{"formula": "pyrite-type tin dioxide", "sg": "Pa-3, no. 205", "case": "pressure: 6 GPa", "xc": "HSE06@PBE", "calculated minimum direct band gap [eV]": 2.577, "experiment": "SnO2 (rutile, P42/mnm) at ambient pressure: band gap 3.8 eV (powder, UV-vis-NIR diffuse reflectance)"}
{"formula": "SnGeSi2O8", "sg": "Imm2, no. 44", "case": "+1.5% uniaxial strain parallel to [010]", "xc": "HSE06@PBE", "calculated minimum direct band gap [eV]": 4.591}
{"formula": "Ba2AlNbO6", "sg": "Fm-3m", "xc": "GW (G₀W₀@PBE)", "calculated minimum direct band gap [eV]": 4.433}
{"formula": "Sc3BN4", "sg": "Pm, no. 6", "case": "pressure: 9 GPa", "xc": "optB86b-vdW", "calculated minimum direct band gap [eV]": 1.000}
{"formula": "BiVO4", "sg": "P4/nbm", "case": "+1.6% uniaxial strain along [100]", "xc": "B3LYP", "calculated minimum direct band gap [eV]": 2.651}
{"formula": "hexagonal germania", "case": "+1.5% uniaxial strain parallel to [11-20]", "xc": "GW (G₀W₀@PBE)", "calculated minimum direct band gap [eV]": 5.755, "experiment": "unstrained GeO2 (hexagonal, quartz type, P3121): band gap 6.6 eV"}
{"formula": "ordered Ge0.1Si0.9", "sg": "Cm, no. 8", "case": "pressure: 6 GPa", "xc": "HSE06@PBE", "calculated minimum direct band gap [eV]": 1.450}
{"formula": "Al3BN4", "sg": "P-43m", "case": "+2.4% biaxial strain in the (001) plane", "xc": "HSE06@PBE", "calculated minimum direct band gap [eV]": 4.355}
{"formula": "HfZr2SiO8", "sg": "Pmm2, no. 25", "xc": "PBEsol", "calculated minimum direct band gap [eV]": 1.833}
{"formula": "GaAlAsSb", "sg": "R3m, no. 160", "case": "under biaxial strain of -3% in the (0001) plane", "xc": "PBE+D3(BJ)", "calculated minimum direct band gap [eV]": 0.511}
{"formula": "TlAlSiO4", "sg": "P63, no. 173", "xc": "HSE06@PBE", "calculated minimum direct band gap [eV]": 5.750}
{"formula": "MgZn4O5", "sg": "C2/m", "case": "+1.5% uniaxial strain along [001]", "xc": "r2SCAN", "calculated minimum direct band gap [eV]": 2.360, "experiment": "Zn0.8Mg0.2O (alloy, Fm-3m): smallest direct gap 4.73 eV (film, abstract says band gap)"}
{"formula": "BST50", "sg": "Amm2, no. 38", "case": "+3% uniaxial strain parallel to [010]", "xc": "PBE", "calculated minimum direct band gap [eV]": 2.079, "experiment": "BaSrTi2O6 (alloy, Pm-3m): smallest direct gap 3.96 eV (film, optical transmittance)"}
{"formula": "GaN", "case": "sheet", "xc": "HSE06", "calculated minimum direct band gap [eV]": 3.684}
{"formula": "MgCdSn2O6", "sg": "R3, no. 146", "case": "sheared by +1.8% between the [11-20] and [0001] axes", "xc": "HSE06@PBE", "calculated minimum direct band gap [eV]": 3.193}
{"formula": "SnSi2O6", "sg": "C2, no. 5", "xc": "PBEsol", "calculated minimum direct band gap [eV]": 3.515}